Simulation summary

Formula; Space group; System; measured; Functional; Remark; Result
D022 VNi3; I4/mmm; -; -; DFT (PBE); -; "resistivity times mean free path, ρλ (in the basal plane) 11.96 10⁻¹⁶ Ω m²; resistivity times mean free path, ρλ (along c) 12.31 10⁻¹⁶ Ω m²"
MnCoPt3Ni3; P-4m2; -0.75% biaxial strain in the (001) plane; -; DFT (PBEsol); -; net magnetic moment 0.03 μB/atom
YAl₂N₃; Cmc2₁; -1% [010] uniaxial strain; -; DFT (PBEsol); -; "longest distance from Y to its first shell of neighbours 2.396 Å; mean transverse strain 0.347 %"
Ca₃LaTa₃O₁₂; R3m; -; -; SevenNet-0 (machine-learned potential); without LO-TO splitting; highest zone-center phonon frequency 897 cm-1
Ca₂TiMoO₆; P4/mmm; -; -; HSE03; -; calculated band gap 0.00 eV
Au₂Sb; P4/nmm; in the unit cell of Cu₂Sb; -; DFT (PBEsol); -; density of states within about 0.2 eV of the Fermi level 0.300 states/eV per atom
In4TeSe2S; P3m1; -; -; PBE+D3(BJ); -; bulk modulus 27 GPa
PrBiTe₂Cl₂; P4mm; -; -; HSE03; doubtful: the step to a band edge, which was taken from another method's bands, may not hold here; calculated band gap 1.68 eV
Ti₄WC₅; R3̄m; under biaxial strain of +0.8% in the (0001) plane; -; LAK; -; density of states within about 0.2 eV of the Fermi level 0.208 states/eV per atom
RhCo₂Ni; Pmm2; -2.4% [010] uniaxial strain; -; DFT (PBE); -; net magnetic moment 1.22 μB/atom
InP; -; +2.4% [001] uniaxial strain; unstrained InP (F-43m): volume 25.27 Å³/atom (diffraction); Vashishta (force field); -; volume 25.4 Å³/atom
ordered Ba₀.₅Sr₀.₅O; P4/mmm; -; -; PBEsol+D3(BJ); -; lowest optical phonon at the zone centre (negative if imaginary) -65.44 cm⁻¹
ordered CdTe₀.₅S₀.₅; P4/mmm; -; -; DFT (PBE); -; mean Fermi velocity 5.066 10⁵ m/s
TiWAl₂Ru₂; Imm2; in the unit cell of TiWAl₂Co₂; -; DFT (PBE); -; "mean distance to the nearest neighbour 2.521 Å; mean distance from the Ru site to its 12 nearest neighbours 2.629 Å"
CdIn₂S₄; Ama2; -; CdIn2S4 (Fd-3m): band gap 2.35 eV (single crystal, room-temperature optical absorption); HSE06@PBE; -; calculated band gap 1.97 eV
ordered AuCuIn₀.₅Al₀.₅; P6̄m2; -; -; DFT (PBEsol); doubtful: it includes the strain energy of another functional's geometry; formation energy -0.09 eV/atom
schafarzikite-type NiSb₂O₄; -; -; -; DFT (r2SCAN); not the ground state; largest spin moment on one atom 1.661 μB
Ag₅CuSn₂; Pmm2; +1.5% [100] uniaxial strain; -; DFT (PBEsol); -; "lattice constant a 4.783 Å; lattice constant b 5.800 Å; lattice constant c 5.070 Å; density 9.921 g/cm³; mean distance to the nearest neighbour 2.857 Å; shortest distance from Ag to its first shell of neighbours 2.826 Å"
Y₂Bi₂PCl; P3m1; -; -; PET-OMat-S (machine-learned potential); doubtful: it includes the strain energy of another functional's geometry; formation energy -0.75 eV/atom
InGaAsSb; P3m1; on the lattice of InAlAsSb; -; DFT (PBE); doubtful; "elastic constant C44 21.32 GPa; Poisson's ratio (Hill average) 0.272; longitudinal speed of sound in a polycrystal 3.872 km/s; transverse speed of sound in a polycrystal 2.167 km/s; elastic Debye temperature 231.4 K"
LiCo₃O₆; C2/m; under biaxial strain of -1% in the (001) plane; -; PET-OMat-S (machine-learned potential); -; "energy relative to the unstrained cell 2.082 meV/atom; mean in-plane stress, positive in tension -3.288 GPa"
ZrTe2; P-3m1; -; -; DFT (LDA); doubtful; mean Fermi velocity 5.326 10⁵ m/s
wurtzite CdS; -; under biaxial strain of +2.4% in the (0001) plane; unstrained CdS (P63mc): volume 25.12 Å³/atom (diffraction); DFT (PBEsol); -; volume 25.4 Å³/atom
ordered Hf₀.₅Zr₀.₅O₂; P4̄m2; under biaxial strain of +1.5% in the (001) plane; -; SCAN; -; calculated smallest direct gap 4.581 eV